Relaxed structures from a DFT study of interstitial Pt in CdTe (F-43m)

They can include metastable forms and reference structures, such as a clean host or a free molecule. Learned potentials proposed many of the starting structures, and made any amorphous part.

A periodic cell (Cd64PtTe64), relaxed in r2SCAN+rVV10:
129
Lattice="-13.0339 0 13.0339 0 13.0339 13.0339 -13.0339 13.0339 0" pbc="T T T"
Cd 0.001 -0.002 -0.001
Cd -9.783 9.776 0.006
Cd -3.257 0.012 3.245
Cd -3.271 6.519 3.286
Cd -13.025 9.78 3.251
Cd -6.518 9.771 3.267
Cd -13.024 16.276 3.276
Te -4.903 4.881 4.898
Te -8.147 8.139 4.887
Te -11.395 11.401 4.882
Te -14.665 14.656 4.893
Cd -9.778 3.262 6.516
Cd -3.258 3.267 6.514
Cd -13.016 6.542 6.494
Cd -6.526 6.52 6.524
Cd -16.257 9.844 6.474
Cd -9.768 9.775 6.511
Cd -3.262 9.775 6.521
Cd -13.012 13.047 6.505
Cd -6.516 13.026 6.515
Cd -9.778 16.283 6.516
Cd -13.035 19.553 6.523
Te -11.391 8.147 8.137
Te -4.89 8.14 8.15
Te -14.633 11.425 8.13
Te -8.145 11.399 8.146
Te -17.929 14.676 8.135
Te -8.159 4.889 8.154
Te -11.398 14.662 8.153
Te -14.664 17.918 8.15
Cd -12.999 9.813 9.749
Cd -16.252 13.08 9.732
Cd -13.026 3.254 9.781
Cd -6.519 3.268 9.775
Cd -9.785 6.523 9.784
Cd -3.26 6.519 9.779
Cd -19.549 9.75 9.828
Cd -6.52 9.774 9.778
Cd -9.767 13.036 9.776
Cd -3.258 13.029 9.777
Cd -13.026 16.302 9.776
Cd -6.516 16.26 9.779
Cd -9.793 19.556 9.789
Cd -13.035 22.809 9.781
Pt -16.886 8.942 10.399
Te -11.416 4.892 11.417
Te -8.149 8.142 11.41
Te -14.536 8.156 11.412
Te -11.386 11.417 11.409
Te -4.889 11.398 11.407
Te -17.881 11.478 11.377
Te -21.182 14.66 11.399
Te -14.65 14.677 11.409
Te -8.148 14.653 11.413
Te -17.923 17.92 11.41
Te -11.408 17.918 11.417
Te -14.664 21.175 11.409
Cd -9.774 3.259 13.034
Cd -19.511 6.521 12.994
Cd -6.518 6.52 13.038
Cd -16.321 9.736 13.041
Cd -9.778 9.775 13.035
Cd -3.26 9.775 13.037
Cd -13.038 13.03 13.032
Cd -6.52 13.028 13.036
Cd -16.285 16.302 13.035
Cd -9.771 16.294 13.041
Cd -3.269 16.269 13.026
Cd -13.037 19.554 13.04
Cd -13.028 6.446 13.137
Cd -19.567 13.049 13.056
Te -14.678 11.382 14.638
Te -8.128 17.926 14.644
Te -14.698 4.848 14.698
Te -17.932 8.128 14.687
Te -11.405 8.144 14.678
Te -21.174 11.389 14.664
Te -8.15 11.395 14.669
Te -24.436 14.656 14.664
Te -17.909 14.664 14.668
Te -11.407 14.655 14.662
Te -4.898 14.658 14.662
Te -21.18 17.917 14.67
Te -14.665 17.924 14.676
Te -17.923 21.177 14.668
Te -11.403 21.174 14.666
Te -14.663 24.436 14.662
Cd -13.049 9.789 16.293
Cd -22.801 13.03 16.288
Cd -16.284 13.018 16.282
Cd -9.78 13.034 16.295
Cd -19.545 16.294 16.297
Cd -13.03 16.293 16.291
Cd -6.527 16.295 16.289
Cd -9.761 19.548 16.278
Cd -22.8 19.553 16.306
Cd -16.293 19.561 16.301
Cd -19.55 22.81 16.297
Te -14.662 8.143 17.928
Te -17.919 11.398 17.92
Te -11.402 11.398 17.928
Te -14.659 14.65 17.912
Te -21.177 14.657 17.922
Te -8.152 14.658 17.925
Te -24.436 17.917 17.927
Te -17.921 17.927 17.934
Te -11.397 17.922 17.912
Te -21.172 21.18 17.939
Te -14.655 21.189 17.91
Te -17.931 24.467 17.9
Cd -16.296 16.276 19.537
Cd -13.032 13.034 19.554
Cd -6.529 13.032 19.562
Cd -19.609 19.494 19.567
Cd -22.799 22.822 19.573
Te -14.631 17.9 21.141
Te -17.918 21.232 21.068
Te -14.662 11.397 21.181
Te -17.918 14.649 21.175
Te -11.4 14.658 21.183
Te -21.2 17.894 21.216
Te -24.44 21.178 21.184
Te -21.153 24.42 21.212
Cd -16.258 19.446 22.773
Cd -22.803 26.058 22.805
Te -14.659 14.655 24.437
Te -17.916 17.872 24.424
Te -24.437 24.434 24.44
Te -21.202 21.166 24.454

A periodic cell (Cd64PtTe64), relaxed in r2SCAN+rVV10:
129
Lattice="-13.0339 0 13.0339 0 13.0339 13.0339 -13.0339 13.0339 0" pbc="T T T"
Cd -3.278 6.492 3.243
Cd -3.252 0 3.252
Cd -9.762 6.533 3.255
Cd -13.026 9.781 3.254
Cd -13.029 16.283 3.26
Te -4.895 4.87 4.887
Te -8.12 8.152 4.877
Te -11.395 11.401 4.886
Te -14.659 14.654 4.888
Cd -13.026 6.534 6.523
Cd -6.515 6.515 6.517
Cd -16.284 9.784 6.51
Cd -9.757 9.78 6.508
Cd -3.282 9.796 6.548
Cd -13.024 13.033 6.517
Cd -6.523 13.032 6.528
Cd -16.287 16.29 6.517
Cd -9.771 16.277 6.528
Cd -13.011 19.508 6.56
Te -8.142 4.877 8.141
Te -11.379 8.148 8.141
Te -14.656 11.402 8.145
Te -17.914 14.652 8.143
Te -4.898 8.139 8.163
Te -8.144 11.399 8.156
Te -11.402 14.652 8.157
Te -14.658 17.887 8.176
Cd -13.03 3.265 9.787
Cd -9.763 6.516 9.778
Cd -19.538 9.776 9.77
Cd -13.002 9.791 9.758
Cd -6.531 9.771 9.794
Cd -9.774 13.026 9.783
Cd -3.262 13.033 9.784
Cd -16.263 13.05 9.784
Cd -19.542 16.29 9.769
Cd -13.038 16.256 9.809
Cd -16.289 19.547 9.778
Te -11.387 4.875 11.405
Te -14.606 8.107 11.371
Te -8.163 8.145 11.427
Te -17.906 11.402 11.399
Te -11.393 11.393 11.407
Te -4.888 11.398 11.405
Te -21.17 14.65 11.4
Te -8.136 14.654 11.4
Te -17.913 17.909 11.404
Te -11.405 17.932 11.387
Te -14.651 21.184 11.387
Te -14.622 14.616 11.456
Cd -16.257 9.718 12.929
Cd -19.526 6.534 13.033
Cd -13.019 6.478 13.042
Cd -6.515 6.514 13.026
Cd -22.799 9.781 13.028
Cd -3.247 9.78 13.022
Cd -26.06 13.033 13.028
Cd -19.541 13.03 13.033
Cd -6.512 13.03 13.032
Cd -22.802 16.279 13.031
Cd -16.275 16.279 13.024
Cd -9.731 16.34 12.996
Cd -3.258 16.283 13.033
Cd -13.027 19.565 13.026
Cd -9.812 9.765 13.079
Cd -12.973 12.993 13.105
Te -17.882 8.166 14.649
Te -14.674 17.942 14.649
Te -17.913 21.181 14.643
Te -14.663 4.868 14.666
Te -11.405 8.078 14.682
Te -21.17 11.4 14.661
Te -14.79 11.418 14.687
Te -8.136 11.396 14.65
Te -24.433 14.654 14.662
Te -17.94 14.682 14.657
Te -4.888 14.656 14.663
Te -11.415 14.784 14.668
Te -21.171 17.903 14.65
Te -8.119 17.94 14.664
Te -11.395 21.184 14.657
Te -14.656 24.435 14.657
Pt -12.476 12.075 15.755
Cd -9.815 13.027 16.215
Cd -19.525 9.783 16.28
Cd -6.496 9.792 16.266
Cd -22.8 13.032 16.289
Cd -16.334 13.094 16.33
Cd -19.558 16.296 16.296
Cd -6.528 16.277 16.295
Cd -13.062 16.358 16.323
Cd -22.802 19.504 16.288
Cd -16.295 19.567 16.289
Cd -13.061 9.579 16.403
Te -17.927 11.408 17.938
Te -8.176 14.636 17.882
Te -21.176 14.655 17.925
Te -14.668 14.689 17.93
Te -24.433 17.898 17.932
Te -17.913 17.916 17.914
Te -11.388 17.945 17.934
Te -21.134 21.137 17.876
Te -14.655 21.181 17.917
Te -17.916 24.438 17.916
Te -14.715 8.069 18.001
Te -11.366 11.455 18.065
Cd -6.522 13.054 19.522
Cd -9.764 16.285 19.535
Cd -22.695 22.735 19.538
Cd -13.067 13.093 19.594
Cd -16.296 16.303 19.561
Cd -19.528 19.534 19.558
Te -14.666 11.407 21.191
Te -17.917 14.656 21.182
Te -11.393 14.686 21.201
Te -21.175 17.915 21.18
Te -14.649 17.918 21.178
Te -24.418 21.192 21.158
Te -17.909 21.176 21.176
Te -21.165 24.438 21.171
Cd -13.018 9.782 22.795
Cd -9.77 13.033 22.802
Cd -19.544 16.29 22.809
Cd -16.287 19.538 22.797
Cd -22.801 19.559 22.801
Te -14.659 14.657 24.438
Te -17.913 17.917 24.437
Te -21.168 21.178 24.434
Te -24.43 24.437 24.433

A periodic cell (Cd27PtTe27, charge +1, net moment 1 μB), relaxed in r2SCAN+rVV10 with forces of up to 0.19 eV/Å left:
55
Lattice="9.7754 0 -9.7754 0 9.7754 -9.7754 9.7754 9.7754 0" pbc="T T T"
Cd 13.087 13.129 -19.504
Te 14.711 14.697 -17.899
Te 17.993 18.008 -17.943
Te 11.13 11.718 -17.692
Cd 19.523 16.313 -16.316
Cd 13.001 9.891 -16.229
Te 11.399 8.17 -14.717
Te 17.953 14.614 -14.702
Te 14.682 17.852 -14.727
Te 14.68 11.406 -14.622
Te 11.344 14.699 -14.61
Te 7.942 11.401 -14.531
Cd 9.799 9.819 -13.085
Cd 16.292 16.237 -13.093
Cd 12.971 6.574 -13.009
Cd 16.295 9.803 -12.956
Cd 12.974 13.005 -13.046
Cd 19.522 13.002 -13.022
Te 8.292 7.991 -11.537
Te 14.669 14.598 -11.473
Te 11.348 17.877 -11.46
Te 11.424 4.82 -11.413
Te 14.631 8.149 -11.39
Te 11.357 11.405 -11.392
Te 8.051 14.648 -11.359
Te 4.818 11.092 -11.273
Te 17.971 11.364 -11.34
Cd 6.845 9.65 -9.867
Cd 12.974 16.176 -9.906
Cd 9.826 6.444 -9.752
Cd 12.988 9.775 -9.775
Cd 9.735 13.044 -9.765
Cd 16.253 12.976 -9.801
Cd 16.312 6.624 -9.731
Cd 0.221 9.857 -9.72
Pt 3.221 10.421 -9.157
Te 4.758 8.267 -8.451
Te 7.93 5.013 -8.184
Te 11.376 14.662 -8.165
Te 11.373 8.123 -8.144
Te 8.149 11.376 -8.132
Te 14.611 11.394 -8.149
Cd 16.268 9.775 -6.567
Cd 12.987 6.494 -6.536
Cd 6.317 6.657 -6.511
Cd 9.762 9.755 -6.496
Cd 6.499 13.014 -6.514
Cd 12.966 13.017 -6.535
Cd 9.294 3.623 -6.188
Te 4.77 4.907 -4.897
Te 8.042 8.162 -4.91
Te 11.387 11.371 -4.879
Cd 13.006 9.665 -3.366
Cd 6.328 3.342 -3.153
Cd 9.634 6.537 -3.247

A periodic cell (Cd27PtTe27, charge +2), relaxed in HSE06 with forces of up to 0.24 eV/Å left:
55
Lattice="9.7754 0 -9.7754 0 9.7754 -9.7754 9.7754 9.7754 0" pbc="T T T"
Cd 9.737 9.837 -19.415
Te 11.472 11.361 -17.919
Te 14.625 14.737 -17.885
Te 17.939 17.806 -17.949
Cd 9.77 12.94 -16.295
Cd 16.221 13.035 -16.334
Te 11.395 8.1 -14.672
Te 14.68 11.346 -14.693
Te 11.375 14.569 -14.696
Te 17.837 14.656 -14.679
Te 8.142 11.356 -14.599
Te 14.31 17.906 -14.367
Cd 12.925 12.859 -13.133
Cd 9.715 3.344 -13.01
Cd 6.631 6.55 -13.011
Cd 9.784 9.692 -13.02
Pt 13.717 16.436 -12.314
Te 11.654 17.917 -11.753
Te 11.379 4.894 -11.404
Te 14.634 8.125 -11.44
Te 11.357 11.34 -11.393
Te 17.966 11.3 -11.446
Te 4.902 11.543 -11.379
Te 14.647 14.313 -11.396
Te 8.174 14.724 -11.444
Te 8.148 8.139 -11.345
Cd 9.785 6.502 -9.752
Cd 12.994 9.708 -9.813
Cd 6.469 9.809 -9.82
Cd 9.729 13.034 -9.842
Cd 13.018 3.352 -9.74
Cd 6.697 3.071 -9.619
Cd 3.25 6.566 -9.632
Te 8.079 11.452 -8.207
Te 11.37 14.653 -8.215
Te 8.18 4.841 -8.118
Te 4.94 8.148 -8.137
Te 11.364 8.15 -8.137
Te 14.614 11.319 -8.139
Cd 6.732 0.133 -6.681
Cd 3.289 3.349 -6.577
Cd 9.695 9.811 -6.607
Cd 0.024 6.453 -6.474
Cd 6.543 6.503 -6.516
Cd 12.935 6.527 -6.493
Cd 3.276 9.708 -6.496
Te 11.226 11.611 -5.072
Te 4.891 4.897 -4.915
Te 8.158 8.154 -4.939
Cd 3.152 0.568 -3.359
Cd 9.782 6.51 -3.368
Cd 6.537 3.342 -3.272
Cd 3.244 6.49 -3.272
Cd 6.5 9.715 -3.292
Cd 6.453 6.494 -0.063

A periodic cell (Cd27PtTe27, charge +1, net moment 1 μB), relaxed in HSE06:
55
Lattice="9.7754 0 -9.7754 0 9.7754 -9.7754 9.7754 9.7754 0" pbc="T T T"
Te 14.693 14.613 -17.969
Te 11.428 11.388 -17.929
Te 17.935 17.86 -17.936
Cd 16.29 13.029 -16.285
Te 11.407 8.134 -14.658
Te 8.164 11.408 -14.661
Te 14.672 11.375 -14.67
Te 17.967 14.617 -14.691
Te 11.357 14.696 -14.619
Te 14.621 17.957 -14.629
Pt 13.694 15.583 -13.686
Cd 6.637 6.522 -13.113
Cd 9.773 9.755 -13.037
Cd 13.028 12.916 -13.013
Te 11.408 4.881 -11.409
Te 8.135 8.132 -11.399
Te 14.659 8.131 -11.408
Te 4.906 11.399 -11.41
Te 11.385 11.373 -11.383
Te 17.929 11.385 -11.433
Te 8.15 14.639 -11.416
Te 11.376 17.949 -11.375
Te 14.62 14.697 -11.347
Cd 9.753 0.02 -9.752
Cd 6.612 3.22 -9.763
Cd 9.79 6.522 -9.791
Cd 6.52 9.789 -9.766
Cd 13.04 9.752 -9.771
Cd 9.768 13.046 -9.762
Cd 3.206 6.591 -9.712
Te 8.155 11.393 -8.15
Te 14.663 11.403 -8.164
Te 8.143 4.91 -8.144
Te 11.398 8.127 -8.138
Te 4.9 8.153 -8.133
Te 11.416 14.641 -8.146
Cd 6.632 0.05 -6.624
Cd 9.767 3.227 -6.602
Cd 13.117 6.518 -6.638
Cd 3.272 3.268 -6.508
Cd 0.039 6.507 -6.512
Cd 6.499 6.525 -6.498
Cd 3.258 9.764 -6.506
Cd 9.774 9.784 -6.515
Te 4.886 4.88 -4.886
Te 8.136 8.149 -4.9
Te 11.411 11.4 -4.906
Cd 0.036 3.251 -3.255
Cd 6.509 3.269 -3.267
Cd 3.26 6.516 -3.26
Cd 6.508 9.758 -3.258
Cd 3.209 0.053 -3.207
Cd 9.721 6.588 -3.205
Cd 3.256 3.249 -0.034
Cd 6.517 6.505 -0.037

A periodic cell (Cd27PtTe27), relaxed in HSE06:
55
Lattice="9.7754 0 -9.7754 0 9.7754 -9.7754 9.7754 9.7754 0" pbc="T T T"
Te 14.681 14.638 -17.957
Te 11.425 11.387 -17.933
Te 17.939 17.885 -17.941
Cd 16.277 13.048 -16.271
Te 11.405 8.139 -14.661
Te 8.145 11.393 -14.667
Te 14.674 11.365 -14.668
Te 17.951 14.645 -14.675
Te 11.328 14.671 -14.66
Te 14.647 17.99 -14.66
Pt 13.728 15.585 -13.719
Cd 6.566 6.516 -13.055
Cd 13.034 6.52 -13.032
Cd 9.778 9.779 -13.031
Cd 13.053 12.986 -13.036
Te 11.404 4.883 -11.404
Te 8.144 8.14 -11.408
Te 14.661 8.137 -11.406
Te 4.898 11.4 -11.408
Te 11.405 11.4 -11.405
Te 17.934 11.385 -11.427
Te 8.148 14.648 -11.411
Te 11.394 17.932 -11.39
Te 14.66 14.683 -11.319
Cd 9.777 0.008 -9.774
Cd 6.569 3.215 -9.77
Cd 9.776 6.527 -9.776
Cd 6.526 9.785 -9.771
Cd 13.03 9.775 -9.776
Cd 9.774 13.039 -9.771
Cd 3.239 6.555 -9.744
Te 14.665 11.392 -8.15
Te 8.143 4.883 -8.148
Te 4.9 8.146 -8.136
Te 11.409 8.133 -8.145
Te 8.147 11.402 -8.142
Te 11.41 14.649 -8.144
Cd 6.576 0.004 -6.576
Cd 9.766 3.217 -6.568
Cd 13.059 6.498 -6.57
Cd 3.267 3.263 -6.515
Cd 0.021 6.509 -6.514
Cd 6.517 6.52 -6.507
Cd 3.264 9.765 -6.513
Cd 9.778 9.778 -6.522
Te 4.887 4.881 -4.888
Te 8.148 8.139 -4.894
Te 11.406 11.401 -4.897
Cd 0.019 3.263 -3.265
Cd 6.518 3.265 -3.263
Cd 6.521 9.759 -3.263
Cd 3.237 0.027 -3.235
Cd 9.765 6.546 -3.235
Cd 3.266 3.26 -0.019
Cd 6.52 6.51 -0.022

A periodic cell (Cd27PtTe27, charge +4), relaxed in HSE06:
55
Lattice="9.7754 0 -9.7754 0 9.7754 -9.7754 9.7754 9.7754 0" pbc="T T T"
Te 11.403 11.345 -17.969
Te 14.651 14.619 -17.909
Te 17.855 17.756 -17.895
Cd 16.304 13.077 -16.262
Cd 9.844 6.521 -16.199
Cd 12.993 9.816 -16.2
Te 11.164 14.59 -14.899
Te 14.661 11.452 -14.666
Te 11.409 8.165 -14.621
Te 8.099 11.379 -14.632
Te 17.969 14.636 -14.641
Te 14.456 17.622 -14.296
Pt 12.735 15.918 -13.354
Cd 16.18 9.729 -13.061
Cd 12.971 12.941 -13.082
Cd 13.014 6.516 -13.028
Cd 9.844 9.831 -13.034
Cd 6.921 6.582 -12.919
Te 14.444 15.029 -11.62
Te 11.813 17.619 -11.627
Te 17.865 11.381 -11.498
Te 11.411 4.885 -11.394
Te 14.621 8.128 -11.41
Te 11.388 11.467 -11.378
Te 8.166 14.66 -11.379
Te 8.271 8.29 -11.284
Te 4.99 11.479 -11.3
Cd 12.97 9.732 -9.851
Cd 13.01 3.288 -9.79
Cd 9.852 6.528 -9.789
Cd 6.587 9.855 -9.679
Cd 9.796 13.092 -9.731
Cd 6.668 3.007 -9.573
Cd 9.396 0.21 -9.499
Cd 3.386 6.593 -9.371
Te 8.03 4.987 -8.238
Te 14.523 11.382 -8.151
Te 11.37 8.189 -8.125
Te 8.19 11.493 -8.091
Te 11.418 14.67 -8.086
Te 4.995 8.293 -7.986
Cd 6.714 0.218 -6.79
Cd 9.476 3.077 -6.819
Cd 13.063 6.568 -6.692
Cd 9.763 9.832 -6.51
Cd 3.251 3.316 -6.424
Cd 6.499 6.534 -6.405
Te 8.151 8.203 -4.885
Te 11.401 11.406 -4.874
Te 4.888 4.896 -4.846
Cd 3.34 0.305 -3.195
Cd 0.059 3.282 -3.234
Cd 6.516 3.324 -3.241
Cd 9.618 6.576 -3.227
Cd 6.413 6.458 -0.072

A periodic cell (Cd27PtTe27, charge +3, net moment 1 μB), relaxed in HSE06:
55
Lattice="9.7754 0 -9.7754 0 9.7754 -9.7754 9.7754 9.7754 0" pbc="T T T"
Te 11.449 11.389 -17.901
Te 14.651 14.697 -17.9
Te 17.898 17.86 -17.93
Cd 9.779 6.501 -16.266
Cd 16.233 13.033 -16.314
Te 11.383 8.107 -14.662
Te 14.659 11.365 -14.688
Te 11.333 14.609 -14.71
Te 17.884 14.631 -14.67
Te 8.144 11.385 -14.594
Te 14.541 17.882 -14.623
Cd 12.872 12.867 -13.173
Cd 9.784 3.273 -13.031
Cd 6.7 6.591 -13.034
Cd 9.784 9.718 -13.02
Pt 13.662 16.894 -12.385
Te 14.496 14.608 -11.553
Te 17.854 11.405 -11.47
Te 11.419 17.874 -11.509
Te 11.392 4.86 -11.409
Te 14.613 8.119 -11.436
Te 11.36 11.361 -11.386
Te 8.141 14.696 -11.396
Te 8.177 8.146 -11.324
Te 4.962 11.491 -11.307
Cd 9.806 6.468 -9.759
Cd 16.221 6.526 -9.824
Cd 12.994 9.711 -9.808
Cd 9.734 13.034 -9.819
Cd 6.574 3.235 -9.701
Cd 13.018 3.326 -9.741
Cd 6.532 9.781 -9.74
Cd 9.585 0.231 -9.593
Cd 3.233 6.589 -9.576
Te 14.58 11.404 -8.2
Te 11.375 14.63 -8.164
Te 8.131 4.88 -8.137
Te 11.368 8.142 -8.144
Te 4.936 8.153 -8.099
Te 8.137 11.439 -8.137
Cd 6.686 0.234 -6.696
Cd 12.93 6.473 -6.556
Cd 9.72 9.765 -6.551
Cd 9.73 3.204 -6.536
Cd 3.243 3.273 -6.495
Cd 6.501 6.476 -6.475
Cd 3.244 9.723 -6.484
Te 4.862 4.861 -4.883
Te 8.12 8.144 -4.909
Te 11.366 11.378 -4.911
Cd 6.524 3.324 -3.254
Cd 3.229 6.488 -3.27
Cd 9.702 6.472 -3.348
Cd 6.462 9.715 -3.278
Cd 3.304 0.304 -3.175

A periodic cell (Cd27PtTe27, charge +2, net moment 2 μB), relaxed in HSE06:
55
Lattice="9.7754 0 -9.7754 0 9.7754 -9.7754 9.7754 9.7754 0" pbc="T T T"
Te 14.689 14.591 -17.976
Te 11.438 11.382 -17.931
Te 17.922 17.853 -17.926
Te 11.406 8.123 -14.658
Te 14.685 11.353 -14.704
Te 17.978 14.59 -14.708
Te 8.172 11.422 -14.634
Te 11.384 14.754 -14.568
Te 14.612 17.927 -14.604
Pt 13.7 15.64 -13.705
Cd 6.729 6.481 -13.079
Cd 9.8 9.756 -13.046
Cd 13.068 12.86 -13.044
Te 17.923 11.384 -11.453
Te 11.407 4.874 -11.414
Te 14.654 8.125 -11.408
Te 8.147 8.152 -11.396
Te 4.912 11.392 -11.415
Te 11.395 11.397 -11.392
Te 8.141 14.637 -11.401
Te 14.588 14.747 -11.393
Te 11.353 17.972 -11.346
Cd 9.801 6.508 -9.803
Cd 6.503 9.787 -9.761
Cd 13.05 9.757 -9.791
Cd 9.764 13.049 -9.758
Cd 9.72 0.037 -9.73
Cd 6.648 3.171 -9.727
Cd 3.17 6.616 -9.684
Te 8.16 11.379 -8.159
Te 14.643 11.412 -8.162
Te 8.15 4.922 -8.139
Te 4.904 8.143 -8.135
Te 11.39 8.152 -8.147
Te 11.414 14.635 -8.144
Cd 6.681 0.117 -6.662
Cd 13.083 6.501 -6.719
Cd 9.757 3.187 -6.623
Cd 3.269 3.281 -6.493
Cd 0.042 6.506 -6.515
Cd 6.493 6.522 -6.488
Cd 3.247 9.738 -6.51
Cd 9.761 9.786 -6.495
Cd 6.527 13.011 -6.533
Te 4.885 4.886 -4.883
Te 8.132 8.144 -4.898
Te 11.421 11.387 -4.91
Cd 0.051 3.24 -3.262
Cd 6.497 3.287 -3.26
Cd 3.257 6.511 -3.256
Cd 6.495 9.745 -3.257
Cd 3.181 0.068 -3.171
Cd 9.679 6.624 -3.152
Cd 3.251 3.239 -0.05
Cd 6.502 6.505 -0.033

A periodic cell (Cd27PtTe27, charge +2), relaxed in DD-RSH-CAM with forces of up to 0.27 eV/Å left:
55
Lattice="9.7754 0 -9.7754 0 9.7754 -9.7754 9.7754 9.7754 0" pbc="T T T"
Cd 9.749 9.821 -19.427
Te 11.473 11.358 -17.923
Te 14.626 14.741 -17.883
Te 17.939 17.805 -17.949
Cd 9.77 12.937 -16.295
Cd 16.22 13.034 -16.335
Te 11.395 8.1 -14.673
Te 14.681 11.348 -14.692
Te 11.377 14.571 -14.695
Te 17.834 14.654 -14.68
Te 8.138 11.353 -14.597
Te 14.319 17.911 -14.364
Cd 12.928 12.863 -13.129
Cd 9.713 3.342 -13.009
Cd 6.629 6.551 -13.01
Cd 9.783 9.691 -13.019
Pt 13.702 16.442 -12.331
Te 11.659 17.919 -11.747
Te 11.379 4.893 -11.404
Te 14.634 8.126 -11.44
Te 11.357 11.341 -11.392
Te 17.97 11.296 -11.445
Te 4.903 11.545 -11.377
Te 14.649 14.333 -11.394
Te 8.176 14.728 -11.443
Te 8.147 8.138 -11.341
Cd 12.995 9.708 -9.812
Cd 6.469 9.81 -9.82
Cd 9.727 13.032 -9.844
Cd 13.019 3.353 -9.738
Cd 9.786 6.501 -9.75
Cd 6.689 3.074 -9.627
Cd 3.25 6.567 -9.635
Te 8.078 11.453 -8.208
Te 11.369 14.651 -8.218
Te 8.178 4.84 -8.119
Te 4.943 8.147 -8.139
Te 11.366 8.151 -8.136
Te 14.613 11.316 -8.136
Cd 6.717 0.114 -6.666
Cd 3.29 3.348 -6.579
Cd 9.694 9.81 -6.609
Cd 0.023 6.45 -6.474
Cd 6.545 6.502 -6.516
Cd 12.938 6.53 -6.49
Cd 3.278 9.708 -6.496
Te 11.223 11.612 -5.076
Te 4.892 4.897 -4.914
Te 8.16 8.156 -4.938
Cd 3.152 0.571 -3.36
Cd 9.784 6.512 -3.366
Cd 6.54 3.343 -3.271
Cd 3.244 6.49 -3.272
Cd 6.5 9.715 -3.291
Cd 6.452 6.494 -0.063

A periodic cell (Cd27PtTe27, charge +1, net moment 1 μB), relaxed in DD-RSH-CAM:
55
Lattice="9.7754 0 -9.7754 0 9.7754 -9.7754 9.7754 9.7754 0" pbc="T T T"
Te 14.693 14.613 -17.968
Te 11.427 11.389 -17.928
Te 17.933 17.861 -17.934
Te 11.407 8.135 -14.658
Te 8.164 11.408 -14.663
Te 14.671 11.378 -14.669
Te 17.966 14.617 -14.691
Te 11.362 14.694 -14.629
Te 14.624 17.951 -14.631
Pt 13.685 15.594 -13.676
Cd 6.643 6.525 -13.108
Cd 9.772 9.756 -13.037
Cd 13.024 12.914 -13.009
Te 11.408 4.882 -11.409
Te 8.138 8.137 -11.394
Te 14.658 8.132 -11.407
Te 4.907 11.399 -11.411
Te 11.38 11.37 -11.379
Te 17.928 11.386 -11.433
Te 8.15 14.639 -11.417
Te 14.63 14.696 -11.353
Te 11.378 17.949 -11.376
Cd 9.752 0.02 -9.75
Cd 6.609 3.222 -9.763
Cd 9.789 6.521 -9.791
Cd 6.52 9.789 -9.765
Cd 13.04 9.753 -9.77
Cd 9.767 13.045 -9.762
Cd 3.209 6.588 -9.714
Te 14.665 11.403 -8.164
Te 8.143 4.91 -8.144
Te 11.394 8.132 -8.141
Te 4.901 8.153 -8.134
Te 8.155 11.394 -8.15
Te 11.417 14.64 -8.146
Cd 6.625 0.045 -6.618
Cd 9.767 3.228 -6.6
Cd 13.112 6.521 -6.643
Cd 3.274 3.267 -6.508
Cd 0.04 6.507 -6.513
Cd 6.5 6.523 -6.498
Cd 3.258 9.763 -6.506
Cd 9.773 9.785 -6.515
Cd 6.517 13.026 -6.511
Te 4.886 4.88 -4.886
Te 8.137 8.149 -4.901
Te 11.412 11.4 -4.907
Cd 0.036 3.25 -3.255
Cd 6.51 3.268 -3.268
Cd 3.26 6.516 -3.26
Cd 6.509 9.757 -3.258
Cd 3.211 0.052 -3.209
Cd 9.723 6.585 -3.207
Cd 3.255 3.248 -0.034
Cd 6.517 6.504 -0.037

A periodic cell (Cd27PtTe27), relaxed in DD-RSH-CAM:
55
Lattice="9.7754 0 -9.7754 0 9.7754 -9.7754 9.7754 9.7754 0" pbc="T T T"
Te 14.68 14.639 -17.956
Te 11.424 11.389 -17.932
Te 17.938 17.887 -17.939
Cd 16.278 13.047 -16.271
Te 11.404 8.139 -14.66
Te 8.145 11.393 -14.669
Te 14.672 11.368 -14.667
Te 17.949 14.646 -14.674
Te 11.335 14.666 -14.664
Te 14.652 17.984 -14.665
Pt 13.72 15.593 -13.712
Cd 6.566 6.518 -13.052
Cd 13.034 6.519 -13.033
Cd 9.777 9.78 -13.031
Cd 13.05 12.987 -13.033
Te 11.403 4.884 -11.404
Te 8.146 8.143 -11.406
Te 14.66 8.138 -11.406
Te 4.898 11.4 -11.409
Te 11.402 11.399 -11.402
Te 17.933 11.387 -11.426
Te 8.149 14.649 -11.412
Te 11.395 17.931 -11.39
Te 14.664 14.679 -11.327
Cd 9.776 0.008 -9.773
Cd 6.565 3.218 -9.772
Cd 9.775 6.526 -9.775
Cd 6.526 9.784 -9.771
Cd 13.03 9.775 -9.775
Cd 9.774 13.039 -9.771
Cd 3.242 6.551 -9.747
Te 14.666 11.393 -8.151
Te 8.143 4.881 -8.148
Te 4.901 8.146 -8.136
Te 11.406 8.135 -8.147
Te 8.147 11.403 -8.141
Te 11.411 14.649 -8.145
Cd 6.572 0.003 -6.572
Cd 9.767 3.22 -6.564
Cd 13.056 6.5 -6.569
Cd 3.268 3.261 -6.516
Cd 0.02 6.51 -6.515
Cd 6.518 6.518 -6.508
Cd 3.263 9.765 -6.513
Cd 9.778 9.778 -6.522
Te 4.887 4.881 -4.888
Te 8.149 8.139 -4.894
Te 11.407 11.401 -4.897
Cd 0.019 3.263 -3.265
Cd 6.519 3.264 -3.265
Cd 6.522 9.759 -3.262
Cd 3.24 0.023 -3.239
Cd 9.769 6.542 -3.239
Cd 3.265 3.259 -0.019
Cd 6.52 6.51 -0.022
